Simulation summary

MgZnSSe (space group Pmm2) / GGA-PBE / lattice constant a: 4.017 Å / lattice constant b: 4.052 Å / lattice constant c: 5.724 Å / density: 3.577 g/cm³ / mean distance to the nearest neighbour: 2.433 Å
Zn3InGaO6 (space group R3m), uniaxial strain ε = +2.4% along [1-100] / GGA-PBEsol / electron effective mass: 0.18 electron masses; vs experimental value: unstrained Zn3InGaO6 (R-3m): electron mass = 0.2 m_e (Seebeck coefficient against carrier density)
Sb2TeSe (space group P3m1), using the Bi2TeSe cell parameters / PBE+D3(BJ) (remark: doubtful: the gap is so narrow that the bands may be crossed or inverted) / calculated smallest direct gap: 0.077 eV
half-Heusler MgCuBi / optB86b-vdW / volume: 21.6 Å³ per atom
Pb4C3Ge (space group Amm2), under biaxial strain of -2% in the (010) plane / r²SCAN / density of states within about 0.2 eV of the Fermi level: 0.175 states/eV per atom / energy relative to the unstrained cell: 7.719 meV/atom / mean in-plane stress, positive in tension: -2.713 GPa
Sc2InAlN4 (space group R-3m), R-3m order with 20% unlike pairs / PET-MAD-S 1.6 (machine-learned potential) / formation energy: -1.40 eV per atom
NaLiSb2F12 (space group R-3m), under biaxial strain of +1.6% in the (10-10) plane, other dimensions fixed / RPBE / electron effective mass: 1.17 electron masses
SbAlPAs (space group Pmm2) / GGA-PBE / volume: 26.7 Å³ per atom
SbTaAs2F2 (space group P-6m2) / PBE+D3(BJ) / volume: 17.6 Å³ per atom
AuScF4 (space group R-3m) / GGA-PBE / elastic constant C11: 112.0 GPa / elastic constant C12: 85.70 GPa / elastic constant C13: 66.79 GPa / elastic constant C33: 125.3 GPa / elastic constant C44: -20.69 GPa
LiLaZrTiO6 (space group P2/m) / GGA-PBE / volume: 12.7 Å³ per atom
Ba2AuSbS4 (space group Pmmm), external pressure of 0.5 GPa / GGA-PBEsol / longest distance from Ba to its first shell of neighbours: 3.355 Å / change in volume: -1.383 %
Au2GaSb (space group Pmn21), using the Pt2GaSb cell parameters / GGA-PBE / density of states within about 0.2 eV of the Fermi level: 0.372 states/eV per atom
MgCdSn2O6 (space group R3), +5.4% shear deformation between [11-20] and [0001] / MACE-MPA-0 (machine-learned potential) / energy relative to the unstrained cell: 4.786 meV/atom / shear stress: 2.255 GPa
SnCuSi2O6 (space group C2/c) / GGA-PBEsol / formation energy: -2.04 eV per atom
Mg2Pb (space group Fm-3m), external pressure of 2 GPa / MS2 / density of states within about 0.2 eV of the Fermi level: 0.086 states/eV per atom